Simulation summary

According to SevenNet-0 (machine-learned potential), Y$_6$ScInN$_8$ (space group C2/m, monoclinic) ([100] axis strained uniaxially by +1.5%) has a volume of 14.3 Å³/atom. At the DFT-PBE level, BiGa$_3$N$_4$ (space group Pm, monoclinic) shows a volume of 13.7 Å³/atom. According to DFT-PBE, ilmenite NaBiO$_3$ has a volume of 15.5 Å³/atom. In the lab, it shows a volume of 14.31 Å³/atom (diffraction). At the DFT-PBEsol level, 3R-ScCuO$_2$ (at 6 GPa) shows a volume of 12.1 Å³/atom. In experiments on ScCuO2 (R-3m) at ambient pressure, the volume is 12.75 Å³/atom (diffraction). According to GFN1-xTB (tight binding), AgCuCl$_2$ (space group R3m, rhombohedral) has a volume of 23.7 Å³/atom. According to DFT-PBE, ScRuGe (space group P$\bar{6}$2m, hexagonal) has a volume of 16.4 Å³/atom. At the DFT-PBEsol level, Ba2SrSn3O9 (space group P4/mmm) shows a volume of 13.8 Å³/atom. According to DFT-PBE, Ba$_2$ZrSnO$_6$ (space group Fm$\bar{3}$m, cubic) has a volume of 14.8 Å³/atom. At the PET-OMat-S (machine-learned potential) level, NbRu (space group P4/mmm) (at 5 GPa) shows a volume of 15.8 Å³/atom. Experiment gives NbRu (P4/mmm) at ambient pressure a volume of 15.88 Å³/atom (diffraction). According to SevenNet-l3i5 (machine-learned potential), TaGe (space group F$\bar{4}$3m, cubic) has a volume of 24.9 Å³/atom. According to MACE-MPA-0+D3(BJ) (machine-learned potential), Sb$_2$WO$_6$ (space group Aea2, orthorhombic) ((001) biaxial strain, ε = -2%) (remark: doubtful: it relaxed to a cell whose proportions differ from the given one's by over 8%) has a volume of 13.8 Å³/atom. Measurements on unstrained Sb2WO6 (P-1) find a volume of 14.04 Å³/atom (295 K, diffraction). At the DFT-PBEsol level, Pb2TiZrO6 (space group P4mm) shows a volume of 13.4 Å³/atom.